First-principles data

MgMnZn$_{2}$N (P4/mmm) by LDA+SOC (remark: not the ground state) → electronic density of states near the Fermi level (within about 0.2 eV) 0.629 states/eV per atom, highest spin moment of any atom 2.210 Bohr magnetons, highest atom-resolved orbital moment m$_{L}$ in absolute value 0.039 Bohr magnetons
ordered Sr$_{0.8}$Ca$_{0.2}$Te (R-3m), cell parameters taken from Ba$_{4}$CaTe$_{5}$ by r2SCAN → nearest-neighbor distance averaged over all atoms 3.454 Å, Sr-site bond length averaged over the 6 nearest neighbours 3.485 Å
InGa$_{5}$P$_{2}$As$_{4}$ (P3m1) by r2SCAN → hole effective mass (harmonic mean over directions) 0.210 m₀
Rh$_{6}$Pt (C2/m), +1.6% uniaxial deformation along [010] by r2SCAN+rVV10 → atomic volume 13.9 Å³/atom
δ-VPO$_{5}$, +2% uniaxial deformation along [001] by PBEsol → electron effective mass 2.57 m₀
CH3Cl (P21/c), at 2 GPa by rVV10 → lowest optical phonon frequency at Γ (imaginary shown as negative) 57.46 cm⁻¹
C$_{15}$H$_{10}$O$_{2}$ (P-1) by r2SCAN+D3(BJ) (remark: doubtful: the cell isn't fully relaxed) → atomic volume 9.2 Å³/atom; vs experimental value: volume = 9.78 Å³/atom (296 K, diffraction)
W3Mo3Pt2 (P-4m2) by PET-OMat-S (machine-learned potential) → elastic constant C$_{44}$ 157.9 GPa, ν (Hill average) 0.338, longitudinal sound speed in the polycrystalline material 4.881 km s⁻¹, transverse sound velocity v$_{t}$ of the polycrystalline aggregate 2.412 km s⁻¹, Debye temperature from elastic constants 321.8 K
stannite Cu$_{2}$ZnSnSe$_{4}$, +2.25% shear, axes [110] and [001] by PET-OMat-S (machine-learned potential) → strain energy 1.280 meV per atom, shearing stress (τ) 0.754 GPa
In$_{4}$Pb (P-3m1) by PBEsol → electronic density of states near the Fermi level (within about 0.2 eV) 0.446 states/eV per atom, Hill shear modulus 3.95 GPa, VRH-averaged elastic modulus E 11.52 GPa, elastic constant C$_{11}$ 48.76 GPa, elastic constant C$_{12}$ 38.66 GPa, elastic constant C$_{13}$ 43.11 GPa
Nb$_{6}$Pt$_{7}$ (R-3m) by PET-OMat-S (machine-learned potential) → atomic volume 17.0 Å³/atom
Ag$_{4}$Co (Ibam) by r2SCAN → atomic volume 16.5 Å³/atom